Computed values

Formula & Space group & Case & Method & Remark & Result & experiment \\
\hline
In₂Sc₂N & R3̄m, #166 & - & DFT (PBEsol) & without LO-TO splitting & highest phonon wavenumber at q = 0 (without LO–TO splitting) 486 cm⁻¹ & - \\
elemental selenium & C2/m, #12 & external pressure of 2 GPa & DFT-LDA & - & calculated E_gap 0.0 eV & Se (hexagonal selenium, P3121) at ambient pressure: band gap = 1.8 eV (quoted experimental value) \\
NiRu₂W & P4/mmm, #123 & - & MACE-MPA-0 (machine-learned potential) & - & bulk modulus B 317 GPa & - \\
cadmium carbodiimide & R3̄m, #166 & (0001) biaxial strain, ε = -0.5% & DFT (PBEsol) & - & calculated minimum direct band gap 2.413 eV & - \\
CoTi₃ & Immm, #71 & applied [100]–[001] shear of +1.5% & HSE06 hybrid DFT & - & DOS within ~0.2 eV of EF 0.775 states/eV per atom; Fermi-surface average of vF 3.348 10⁵ m/s; total energy per atom referenced to zero strain 0.780 meV per atom; τ_shear 1.107 GPa & - \\
Ti2VPd3Ge3 & Amm2 & - & HSE03 & not the ground state; doubtful & calculated E_gap 0.0 eV & - \\
MgLaAgSi2 & I-4m2 & - & MACE-MPA-0 (machine-learned potential) & - & bulk modulus B 78 GPa & - \\
W3Ge5As & C2 & - & r2SCAN meta-GGA & - & mean atomic volume 15 Å^3/atom & - \\
Al2Ga3N4P & Imm2 & - & r2SCAN meta-GGA & - & average distance d_avg from Ga to the 2 nearest atoms 1.992 angstrom & - \\
Y2GeBr2 & C2/m & - & HSE06+D3(BJ) & - & mean atomic volume 28 Å^3/atom & - \\
ordered Ga₀.₈Al₀.₂N & R3m, #160 & - & PET-MAD-S 1.6+D3(BJ) (machine-learned potential) & - & lowest Γ-point phonon frequency excluding acoustic modes (imaginary reported as negative) 91.97 cm⁻¹; Tr(κL)/3 at 300 K 134.2 W/(m K); lattice thermal conductivity perpendicular to the c axis at 300 K 156.1 W/(m K); isotopically pure lattice thermal conductivity κ_pure at 300 K, averaged over x, y and z 155.4 W/(m K) & - \\
La2Al2SeS3 & Pm & - & AM05 & - & hole eff. mass (directional harmonic avg.) 0.718 m_e & - \\
NiScC₂ & Amm2, #38 & - & PBEsol+DMFT & - & largest long-lived d-shell local moment in the paramagnetic state 0.015 Bohr magnetons; largest instantaneous d-shell moment m_inst 1.052 Bohr magnetons; effective mass enhancement 1.066 & - \\
ZnMg₂O₃ & Immm, #71 & [001] axis strained uniaxially by +0.8% & HSE06+BSE & - & real part of the complex refractive index at 589 nm with excitonic effects 1.954 & - \\
magnesium metastannate & P2₁/m, #11 & (001) biaxial strain, ε = -1.5% & HSE06+D3(BJ) & - & calculated E_gap 3.3 eV & MgSnO3 (phase not stated): optical gap = 3.38 eV (film, direct allowed, spray-deposited from 1:1 Mg:Sn solution, annealed at 500 C, Tauc plot) \\
Al₃PdHf₂ & R3̄m, #166 & - & r2SCAN meta-GGA & - & density 8.915 g/cm3; nearest-neighbor distance averaged over all atoms 2.733 angstrom; a-axis lattice constant 5.291 angstrom; c 12.54 angstrom; mean distance between the palladium site and the 6 closest atoms 2.589 angstrom & - \\
HfSeTe & P3m1, #156 & - & rVV10 & - & DOS within ~0.2 eV of EF 0.237 states/eV per atom & - \\
MoTa₇ & P4/mmm, #123 & - & PBEsol+DMFT & - & largest long-lived d-shell local moment in the paramagnetic state 0.065 Bohr magnetons; largest instantaneous d-shell moment m_inst 1.737 Bohr magnetons; effective mass enhancement 1.011 & - \\
Ga2Al3P2Bi3 & R3m & - & DFT-LDA & - & calculated E_gap 0.0 eV & - \\
PtZr₂S₄Se₂ & P3m1, #156 & - & HSE06+D3(BJ) & - & elastic tensor component C13 17.97 GPa; elastic tensor component C33 54.81 GPa; elastic tensor component C44 21.44 GPa; ν (Hill average) 0.214 & - \\
SrPt3P & P4mm & - & HSE06 hybrid DFT & - & mean atomic volume 18 Å^3/atom & - \\
CdZn₂BeSeTe₃ & Pm, #6 & - & DFT (PBEsol) & - & calculated minimum direct band gap 0.822 eV & - \\
tricopper nitride & P6₃22, #182 & with the lattice vectors of Ni₃N & r2SCAN meta-GGA & - & lowest Γ-point phonon frequency excluding acoustic modes (imaginary reported as negative) -47.56 cm⁻¹ & - \\
LiSi₂Sb₃ & Imm2, #44 & - & DFT (PBEsol) & - & DOS within ~0.2 eV of EF 0.153 states/eV per atom; modulus of rigidity (Hill average) 17.18 GPa; polycrystalline Young's modulus (Hill) 44.70 GPa; ν (Hill average) 0.301; longitudinal sound speed in the polycrystalline material 3.802 km s⁻¹; polycrystalline transverse sound velocity 2.028 km s⁻¹ & - \\